First-principles data

DFT (r2SCAN) predicts that trigonal BaSrPt<sub>2</sub>O<sub>6</sub> [No. 156] has a volume per atom of 15.2 Å^3/atom.
DFT (r2SCAN) gives rhombohedral CaScSeS [No. 160] (on the lattice of CaYSeS) an average DOS within approximately ±0.2 eV of the Fermi level of 0.527 states/eV per atom and a mean carrier speed at the Fermi energy of 4.105 10⁵ m/s.
optB88-vdW predicts that hexagonal Ta<sub>2</sub>GaGe [No. 194] has an average DOS within approximately ±0.2 eV of the Fermi level of 0.600 states/eV per atom.
DFT (r2SCAN) predicts that orthorhombic InAl<sub>7</sub>N<sub>2</sub>P<sub>6</sub> [No. 25] (+1.2% uniaxial strain along [010]) has an E<sub>strain</sub> of 1.223 meV atom⁻¹ and a longitudinal stress in uniaxial tension (+) or compression (−) of 1.819 GPa.
PET-OMat-S (machine-learned potential) gives NiZn2Al [P63/mmc] a min. optical phonon freq. at Γ (imag. as negative) of 83.01 1/cm.
PET-OMat-S (machine-learned potential) gives tetragonal Mn<sub>3</sub>FeAl<sub>4</sub> [No. 123] (-1.5% uniaxial strain along [001]) (remark: doubtful: it relaxed to a cell whose proportions differ from the given one's by over 8%) an E<sub>strain</sub> of 0.480 meV atom⁻¹ and a longitudinal stress in uniaxial tension (+) or compression (−) of -0.707 GPa.
MACE-MPA-0 (machine-learned potential) predicts that tetragonal Pt<sub>3</sub>AuZn<sub>4</sub> [No. 123] (+0.5% uniaxial strain along [100]) has an E<sub>strain</sub> of 0.156 meV atom⁻¹ and a longitudinal stress in uniaxial tension (+) or compression (−) of 0.667 GPa.
DFT (LDA) gives trigonal Ta<sub>2</sub>WS<sub>4</sub>Te<sub>2</sub> [No. 156] an average DOS within approximately ±0.2 eV of the Fermi level of 0.699 states/eV per atom.
r2SCAN+rVV10 gives rhombohedral W<sub>2</sub>CoPtSi<sub>2</sub> [No. 166] an average DOS within approximately ±0.2 eV of the Fermi level of 0.742 states/eV per atom.
MACE-MPA-0 (machine-learned potential) gives tetragonal MnRh<sub>5</sub>Ag<sub>2</sub> [No. 139] (remark: not the ground state) an E<sub>form</sub> of 0.07 eV per atom.
N12 gives orthorhombic VRh [No. 51] an average DOS within approximately ±0.4 eV of the Fermi level of 1.175 states/eV per atom.
BEEF-vdW predicts that TiCo2Al5 [I4/mmm] has an E<sub>form</sub> of -0.49 eV per atom.
PBEsol+D3(BJ) gives tetragonal RbKCdO<sub>2</sub> [No. 107] (-3% biaxial strain in the (001) plane) a directional harmonic mean hole mass ⟨1/m<sub>h</sub>*⟩⁻¹ of 1.718 mₑ, an E<sub>strain</sub> of 6.103 meV atom⁻¹ and an average of the two in-plane principal stresses (tension taken as positive) of -1.597 GPa.
AM05 predicts that tetragonal Na<sub>2</sub>InAlSe<sub>4</sub> [No. 82] has a m<sub>e</sub>* of 0.24 mₑ.
v2-sregTM predicts that MoRu6 [C2/m] has an average DOS within approximately ±0.2 eV of the Fermi level of 1.083 states/eV per atom.
vdW-DF gives tetragonal NbF<sub>5</sub> [No. 85] (at 1.5 GPa) a volume per atom of 13.5 Å^3/atom. In the lab, NbF5 (C2/m) at ambient pressure shows a volume of 14.72 Å³/atom (diffraction).
hybrid DFT (HSE06) predicts that rhombohedral Cd<sub>3</sub>Pb<sub>2</sub>Se<sub>4</sub>Te [No. 160] has a calculated band-gap energy of 0.98 eV.
DFT-PBEsol predicts that cubic CoCuAl [No. 216] has a volume per atom of 13.6 Å^3/atom.
DFT (LDA) predicts that orthorhombic HfZr<sub>5</sub>GaSb<sub>2</sub> [No. 38] (-2% biaxial strain in the (001) plane) has an average DOS within approximately ±0.2 eV of the Fermi level of 0.345 states/eV per atom.
DFT (LDA) predicts that trigonal W<sub>2</sub>MoO<sub>6</sub> [No. 162] has an average DOS within approximately ±0.2 eV of the Fermi level of 0.416 states/eV per atom.
HSE06+D3 gives C6H3I3 [P212121] (at 6 GPa) a longest C–neighbour distance in the first coordination sphere of 1.385 angstrom and a ΔV/V of -27.70 %.
DFT (LDA) gives Se3S [C2] (C2 order with 50% unlike pairs) (remark: doubtful: it includes the strain energy of another functional's geometry) an E<sub>form</sub> of 0.11 eV per atom.
PET-OMat-S (machine-learned potential) gives tetragonal Nb<sub>2</sub>CoZn [No. 123] an E<sub>form</sub> of -0.04 eV per atom.
AM05 gives monoclinic Ca<sub>2</sub>PtRhSi<sub>2</sub> [No. 11] an average DOS within approximately ±0.4 eV of the Fermi level of 0.567 states/eV per atom.